{"compound": "sodium aluminum fluoride", "space_group": "I4/mmm, tetragonal", "system": "at 5 GPa", "method": "DFT-HSE06", "volume [Å³ per atom]": 13.1, "experiment": "Na3AlF6 (P21/c) at ambient pressure: volume = 11.79 Å³/atom (295 K, diffraction)"}
{"compound": "intermetallic MnFePtCo", "space_group": "Imm2, orthorhombic", "system": "under uniaxial strain of -1.2% in the [100] direction", "method": "SevenNet-l3i5 (machine-learned potential)", "volume [Å³ per atom]": 12.0}